DFT results

According to PBEsol, AgCNS in Pnnm, no. 58 (biaxially strained by +1.5% in the (001) plane, cell otherwise fixed) has a computed smallest direct gap of 2.089 eV. According to DD-RSH-CAM, KGdPo₂ in P6₃/mmc, no. 194 has a computed band gap of 1.39 eV. At the HSE06+D3(BJ) level, 1T-TiTe₂ shows a volume of 24.5 Å³/atom. Experiment gives it a volume of 26.76 Å³/atom (diffraction). According to LDA, Cs₂MgC₂O₆ in R-3m, no. 166 (remark: doubtful: it includes the strain energy of another functional's geometry) has an energy of formation of -2.11 eV/atom. According to optB88-vdW, HfNbC in R3m, no. 160 has a density of states within about 0.2 eV of the Fermi level of 0.693 states/eV per atom and a mean Fermi velocity of 3.642 10⁵ m/s. According to BLYP, Ca₃ZnO₄ in Pm, no. 6 (remark: doubtful) has a hole mass (harmonic mean over directions) of 1.797 m_e. At the PBEsol level, TiNi₄Au in F-43m, no. 216 shows a bulk modulus of 216 GPa. According to r²SCAN, TiNbC₂ in R3m, no. 160 has a lowest optical phonon at the zone centre (negative if imaginary) of 186.7 cm⁻¹. At the r²SCAN level, Tl2YbCl4 in I4/mmm shows an energy of formation of -1.78 eV/atom. According to MS2, PbGe6Si in P3m1 has a density of states within about 0.2 eV of the Fermi level of 0.131 states/eV per atom. According to HSE06, Ba₂CuAgCd₂S₅ in Cm, no. 8 (under biaxial strain of +0.75% in the (001) plane) has a lattice constant a of 14.67 Å, a lattice constant b of 4.213 Å, a lattice constant c of 9.555 Å, a density of 5.173 g/cm³, a mean distance to the nearest neighbour of 2.599 Å and a shortest distance from Cu to its first shell of neighbours of 2.316 Å. According to PBEsol, Bi₂Te₂O₇ in C2/m, no. 12 (-1% [100] uniaxial strain) has a lowest optical phonon at the zone centre (negative if imaginary) of -74.77 cm⁻¹, a mean electronic relative permittivity of 5.436 and a long-wavelength refractive index (mean over directions) of 2.332. According to r²SCAN, PbBe3TeSSe2 in Cm has a mean distance from the Be site to its 4 nearest neighbours of 2.353 Å. At the SCAN+rVV10 level, KMg₂Cd₂P₃ in R-3m, no. 166 shows a volume of 23.3 Å³/atom. At the LDA level, Y2SH4 in R-3m shows a bulk modulus of 100 GPa. At the HSE06 level, FeSi-type RuSi in P213 (+3% uniaxial strain along [001]) shows a lowest optical phonon at the zone centre (negative if imaginary) of 175.4 cm⁻¹. According to PET-OMat-S (machine-learned potential), Fe2CoGe in C2/m has a volume of 11.8 Å³/atom. At the r²SCAN level, Cd₃MgSeTe₃ in Pmm2, no. 25 (remark: without LO-TO splitting) shows a top optical phonon of 256 cm-1. According to PBEsol, zinc-blende CdS (shear strain of +4.5% between the [110] and [001] directions) (remark: doubtful: two programs disagree under PBEsol) has a mean lattice thermal conductivity at 300 K of 14.45 W/(m K) and a mean lattice thermal conductivity at 300 K with a single isotope of each element of 15.18 W/(m K). Experiment gives unstrained CdS (P63mc) a thermal conductivity of 16 W/(m K) (300 K). According to optB86b-vdW, V₂Mo in Fmmm, no. 69 has a volume of 13.9 Å³/atom. According to r²SCAN, Ti₄Bi₂Sb₅As in Amm2, no. 38 (under biaxial strain of +1.2% in the (010) plane) has a lattice constant a of 5.911 Å, a lattice constant b of 9.409 Å, a lattice constant c of 9.539 Å, a density of 8.095 g/cm³, a mean distance to the nearest neighbour of 2.873 Å and a shortest distance from Bi to its first shell of neighbours of 2.854 Å. At the PET-OMat-S (machine-learned potential) level, TaFePtPd in I-4m2, no. 119 shows a volume of 14.9 Å³/atom. According to LAK, ScZnPO in P4/nmm (on the lattice of YZnPO) has a computed smallest direct gap of 1.294 eV. According to r²SCAN, YAgSe2 in P2/m has a density of 5.590 g/cm³, a mean distance to the nearest neighbour of 2.697 Å, a lattice constant a of 6.955 Å, a lattice constant b of 4.191 Å, a lattice constant c of 7.231 Å and a β of the conventional cell of 90.70 °. Experimentally, YAgSe2 (orthorhombic, AgErSe2 type, P212121) has a density of 5.79 g/cm³ (X-ray density).